First-principles data

Calculations on P-site S in CaCd2P2 in P-3m1 (1 in every 12 substituted) with GGA-PBE yield a computed widest gap near the Fermi level of 0.679 eV and a computed gap between filled and empty levels of 0.000 eV. Measurements on undoped CaCd2P2 (P-3m1) find a band gap of 1.58 eV (powder, photoluminescence). With HSE, we obtain for hexagonal tungsten silicide in P6222 a computed widest gap near the Fermi level of 0.504 eV and a computed gap between filled and empty levels of 0.504 eV. In experiments on WSi2 (hexagonal, P6222), the band gap is 0.4 eV (film, from temperature dependence of resistivity, resistivity versus temperature). With HSEsol, we obtain for Mg-site Ag in MgSiO3 (magnesium metasilicate) in C2/m (1 in every 6 substituted) a computed widest gap near the Fermi level of 2.647 eV, a computed gap between filled and empty levels of 1.438 eV, a net spin moment of the cell of 0.997 μB and a largest spin moment on one atom of 0.453 μB. Experimentally, undoped MgSiO3 (enstatite, Pbca) has a band gap of 8.8 eV (300 K, normal-incidence specular reflectance). Calculations on Ga substituting for Si (site 1 of 3) in SiO2 in C2 (1 in 8) with HSE yield a computed widest gap near the Fermi level of 5.998 eV, a computed gap between filled and empty levels of 0.686 eV, a net spin moment of the cell of 1 μB and a largest spin moment on one atom of 0.332 μB. Experiment gives undoped SiO2 (amorphous, fused silica) a band gap of 9.0 eV (298 K). Calculations on Se-site Sb in PbSe (lead monoselenide) in Cmcm (1 in every 12 substituted) with rev-vdW-DF2 yield a computed widest gap near the Fermi level of 0.391 eV and a computed gap between filled and empty levels of 0.000 eV. In the lab, undoped PbSe (phase not stated) shows a band gap of 0.26 eV (direct, at L point). Calculations on a neutral O vacancy (next to 2 Ga, 1 In and 1 Zn) in InGaZnO4 in Imma (28-atom cell) with GGA-PBEsol yield a computed widest gap near the Fermi level of 1.326 eV and a computed gap between filled and empty levels of 1.326 eV. Measurements on undoped InGaZnO4 (R-3m) find a band gap of 3.27 eV (powder, optical gap). Calculations on a neutral vacant Ga site in Ga2Al2SnO8 in C2/m (39 atoms/cell) with r2SCAN+D3(BJ)-ATM yield a computed widest gap near the Fermi level of 2.568 eV and a computed gap between filled and empty levels of 0.096 eV. With mBJ, we obtain for ordered Ge1.5Si1.5N4 in R3 a computed widest gap near the Fermi level of 4.112 eV and a computed gap between filled and empty levels of 4.112 eV. With PBE0, we obtain for Al-site Cd in AlBN2 in Pmc21 (1 in every 8 substituted) a computed widest gap near the Fermi level of 4.096 eV, a computed gap between filled and empty levels of 1.222 eV, a net spin moment of the cell of 1 μB and a largest spin moment on one atom of 0.224 μB. Calculations on In3GaSe2S2 in P3m1 with PBE+D3(BJ) yield a computed widest gap near the Fermi level of 0.586 eV and a computed gap between filled and empty levels of 0.586 eV. With PBE0@PBE, we obtain for O-site N (next to 1 Si and 2 Sn) in ordered Sn0.75Si0.25O2 in Cmmm (1 in every 16 substituted) a computed widest gap near the Fermi level of 3.395 eV, a computed gap between filled and empty levels of 3.395 eV, a net spin moment of the cell of 1 μB and a largest spin moment on one atom of 0.306 μB. With RPBE+D3, we obtain for C-site H (site 1 of 3) in SiC7 in P-42m (biaxial ε∥ = +0.8% on (001), doping level 1/28) a computed widest gap near the Fermi level of 1.578 eV and a computed gap between filled and empty levels of 0.000 eV. Calculations on F substituting for O (site 8 of 10) in Ta3NbO10 in Pm (10% F) with GGA-PBEsol yield a computed widest gap near the Fermi level of 1.967 eV and a computed gap between filled and empty levels of 0.000 eV. Calculations on a neutral vacant O site (3-fold site) in kyawthuite (bismuth antimonate) (36 atoms/cell) with r²SCAN yield a computed widest gap near the Fermi level of 2.268 eV and a computed gap between filled and empty levels of 2.268 eV. With HSEsol, we obtain for a neutral Al-on-Sc antisite in MgScAlO4 in R3m (28 atoms/cell) a computed widest gap near the Fermi level of 5.216 eV and a computed gap between filled and empty levels of 5.216 eV. Calculations on Br substituting for S in a sheet of Al2SeS (1 in 8) with LDA yield a computed widest gap near the Fermi level of 1.790 eV and a computed gap between filled and empty levels of 0.000 eV. Calculations on neutral interstitial Cl in ordered LiCl0.8Br0.2 in Immm (30 atoms/cell) with HSE06@PBE yield a computed widest gap near the Fermi level of 4.296 eV, a computed gap between filled and empty levels of 1.655 eV, a net spin moment of the cell of 1 μB and a largest spin moment on one atom of 0.214 μB. With GGA-PBE, we obtain for a neutral vacant Pb site (site 2 of 3) in ordered PbS0.8Te0.2 in C2/m (30 atoms/cell) a computed widest gap near the Fermi level of 0.886 eV and a computed gap between filled and empty levels of 0.000 eV. With optB88-vdW, we obtain for S-site As (site 1 of 2) in 4H-zinc(II) sulfide in P63mc (1 in every 16 substituted) (remark: doubtful: the moment doesn't fit the electron count, so bands are partly filled on this k-mesh) a computed widest gap near the Fermi level of 1.502 eV and a computed gap between filled and empty levels of 0.000 eV. In the lab, undoped ZnS (4H, P63mc) shows a band gap of 3.85 eV. With HSE, we obtain for ceria (CeO2) in Fm-3m a computed widest gap near the Fermi level of 3.643 eV and a computed gap between filled and empty levels of 3.643 eV. Experiment gives it a band gap of 3.2 eV (fluorite, single crystal, UV-visible absorption). With AM05, we obtain for RbKAs2F12 in P-1 a computed widest gap near the Fermi level of 5.363 eV and a computed gap between filled and empty levels of 5.363 eV. With AM05, we obtain for Sr3CdF8 in Pm-3m a computed widest gap near the Fermi level of 4.935 eV and a computed gap between filled and empty levels of 4.935 eV. With HSE06@PBE, we obtain for a neutral Zr-on-Si antisite (site 2 of 2) in ZrSi5N8 in I-4 (28 atoms/cell) a computed widest gap near the Fermi level of 4.062 eV and a computed gap between filled and empty levels of 4.062 eV. With GGA-PBE, we obtain for Al-site Pb in ScAlO3 (scandium orthoaluminate) in R3c (with 25% lead) a computed widest gap near the Fermi level of 2.432 eV and a computed gap between filled and empty levels of 0.081 eV.